Simulation summary

Within WC, Ga5AsSb4 (Imm2) (remark: doubtful: it includes the strain energy of another functional's geometry) is found to have a formation energy of -0.14 eV/atom.

As on the Si site (As_Si) (site 3 of 3) in Ge5Si3 (#1) (1 in every 12 substituted) was studied in optB86b-vdW, where its calculated widest gap near the Fermi level equals 0.381 eV and its calculated gap between filled and empty levels equals 0.000 eV.

CuGaSSe (P3m1) was studied in PBEsol, where its density of states within about 0.2 eV of the Fermi level equals 0.250 states/eV per atom and its mean Fermi velocity equals 2.445 10⁵ m/s.

Within MACE-MPA-0 (machine-learned potential), IrO2 (Pa-3) is found to have a volume of 10.2 Å³/atom. As measured, IrO2 (P42/mnm) has a volume of 10.68 Å³/atom (diffraction).

The (11-20) surface of Mg2SSe (#156) (6.2 Å thick layer) was studied in HSE06, where its calculated smallest direct gap equals 3.823 eV.

The (001) surface of molybdomenite (PbSeO3) (12.8 Å thick layer) was studied in HSE06@PBE, where its calculated band gap equals 4.45 eV. In the lab, bulk PbSeO3 (P21/m) shows a band gap of 3.17 eV.

The (11-20) surface of 2H-ZnSe (4.0 Å thick layer) was studied in HSE06@PBE, where its calculated smallest direct gap equals 3.751 eV. In the lab, bulk ZnSe (wurtzite, P63mc) shows a band gap of 2.8 eV (0 K, direct).

Within RPBE, GeSiO4 (#5) (remark: doubtful: it includes the strain energy of another functional's geometry) is found to have a formation energy of -1.91 eV/atom.

Within HSE06, Se substituting for Br in vacancy-ordered double perovskite Cs2SnBr6 (Fm-3m) (4.17% Se) (remark: doubtful) is found to have a calculated widest gap near the Fermi level of 1.325 eV.

The (110) surface of MnCoAlSi (F-43m) (4.0 Å film) was studied in PBEsol (remark: doubtful), where its work function equals 4.86 eV.

Within PBE+D3(BJ), Cd substituting for Bi in BiSbSe3 (R3m) (under -0.5% of biaxial strain in the (0001) plane, 7.69% Cd) is found to have a lattice constant a of 4.065 Å, a lattice constant c of 28.43 Å, a mean distance from the doped site to its 6 nearest neighbours of 2.879 Å and a change in volume per atom of 0.133 %.

A neutral vacancy on the Rh sublattice (V_Rh) in RhCo (#187) (36-atom supercell at +2% equibiaxial strain parallel to (0001), Co-rich growth conditions) was studied in r²SCAN (remark: doubtful: it includes the strain energy of another functional's geometry), where its formation energy equals 2.13 eV.

Within WC, the (001) surface of Ti2Ag (I4/mmm) (6.0 Å film) is found to have a work function of 3.49 eV.

NbCr3C4 (C2/m) was studied in PBE, where its density of states within about 0.2 eV of the Fermi level equals 0.650 states/eV per atom, its spin polarisation near the Fermi level equals 30.64 % and its largest spin moment on one atom equals 1.705 μB.

Within PBEsol, the (11-20) surface of Si2CGe (#156) (6.8 Å thick layer) is found to have an ionization energy of 4.48 eV.

Within PBEsol, O on the N site (O_N) (next to 3 Cr and 3 W) in W2MoCrN4 (#164) (x_O = 6.25%) (remark: doubtful) is found to have a density of states within about 0.4 eV of the Fermi level of 0.531 states/eV per atom.